| Crystal | Space group | System | Method | Remark | Result | lab value |
|---|---|---|---|---|---|---|
| Pt2B | Pnnm, No. 58 | - | DFT (LDA) | doubtful: it includes the strain energy of another functional's geometry | formation energy per atom -0.3 eV atom⁻¹ | - |
| Hf4CoCu3 | Pmm2, No. 25 | - | DFT-PBEsol | - | formation energy per atom -0.2 eV atom⁻¹ | - |
| BaSrPb2S4 | P2/m, No. 10 | in the BaSrPb2Se4 lattice | PET-MAD-S 1.6 (machine-learned potential) | - | compression modulus 34 GPa | - |
| ScGaAlN3 | P3m1 | +5.4% shear strain between [0001] and [11-20] | MACE-MPA-0+D3(BJ) (machine-learned potential) | - | E(ε) − E(0) 9.422 meV atom⁻¹; shear stress component 5.759 GPa | - |
| Ca2TlGaN2 | P4mm, No. 99 | - | DFT (LDA) | doubtful: the k-mesh, or the interpolation on it, may be too coarse | electronic DOS in a window of about ±0.2 eV centered on the Fermi energy 0.132 states/eV per atom | - |
| La2OsFeSi4 | Amm2, No. 38 | - | PBEsol+DMFT | - | largest screened d-shell local moment in the paramagnetic phase 0.481 μ_B; largest instantaneous d-shell magnetic moment 1.753 μ_B; quasiparticle mass renormalization 1.280 | - |
| HfPdAgAl | P-43m | - | DFT-PBEsol | - | volume per atom 17 A^3/atom | - |
| V8Cr | I4/mmm, No. 139 | - | MACE-MPA-0 (machine-learned potential) | - | formation energy per atom 0.0 eV atom⁻¹ | - |
| Mn3FePd4 | P4/mmm, No. 123 | - | DFT-PBEsol | not the ground state | shear modulus (VRH average) 64.45 GPa; polycrystalline Young's modulus (Hill) 170.9 GPa; elastic stiffness c11 249.9 GPa; elastic stiffness c12 78.51 GPa; elastic stiffness c13 152.1 GPa; elastic stiffness c33 215.8 GPa | - |
| SrLaO4 | C2/m, No. 12 | ordered, space group C2/m, 64% unlike pairs | DFT-r2SCAN | - | D_calc 4.989 g/cm³; average nearest-neighbor distance ⟨d_NN⟩ 2.011 angstrom; lattice constant a 14.60 angstrom; b lattice parameter 4.088 angstrom; lattice parameter c 6.968 angstrom; lattice angle β of the conventional cell 111.5 degrees | - |
| ZrSi2 | Cmcm, No. 63 | - | DFT (LDA) | - | electronic DOS in a window of about ±0.2 eV centered on the Fermi energy 0.261 states/eV per atom | - |
| C6H2Br2N2O | P212121, No. 19 | - | r2SCAN+D3(BJ) | - | hole effective mass (harmonic mean over directions) 5.242 m0 | - |
| HfTaSnSe6 | P3m1, No. 156 | - | HSE06+D3(BJ) | doubtful: it includes the strain energy of another functional's geometry | formation energy per atom -0.9 eV atom⁻¹ | - |
| P4Se2S3 | C2/c | on the lattice of As4Se2S3 | HSEsol | - | computed VBM–CBM gap 1.3 eV | - |
| BaSrZrTiO6 | F-43m, No. 216 | uniaxial [001] strain of +3% | rev-vdW-DF2 | - | E(ε) − E(0) 9.238 meV atom⁻¹; uniaxial stress σ (positive in tension) 6.966 GPa | - |
| SiC | Pnnm | - | DFT-PBEsol | - | volume per atom 11 A^3/atom | SiC (R3m): volume = 10.33 Å³/atom (diffraction) |
| Ag7Ga2 | P-3m1, No. 164 | - | DFT-PBEsol | - | formation energy per atom 0.0 eV atom⁻¹ | - |
| Li2LaYS4 | I-4m2, No. 119 | - | DFT-r2SCAN | - | hole effective mass (harmonic mean over directions) 1.075 m0; optical transition energy (median) 6.315 eV | - |
| InAl4AsPSb3 | P1 | P1 order with 60% unlike pairs | DFT-HSE06 | - | computed VBM–CBM gap 1.4 eV | - |
| Cs2AgSnBr5Cl | I4mm | - | DFT-HSE06 | - | volume per atom 34 A^3/atom | - |
| TiOF2 | C2/c | - | DFT-HSE06 | - | computed VBM–CBM gap 3.8 eV | TiOF2 (cubic, Pm-3m): band gap = 2.97 eV (powder, UV-Vis diffuse reflectance) |
| Au2CuSb4 | R-3m, No. 166 | - | BEEF-vdW | - | computed VBM–CBM gap 0.0 eV | - |
| GeH3BCl5NSi | P21/m, No. 11 | - | DFT (LDA) | - | hole effective mass (harmonic mean over directions) 2.052 m0 | - |
| Sr5Bi2OTe | P4/mmm, No. 123 | P = 3 GPa | DFT-PBEsol | - | computed minimum direct energy gap 0.560 eV | - |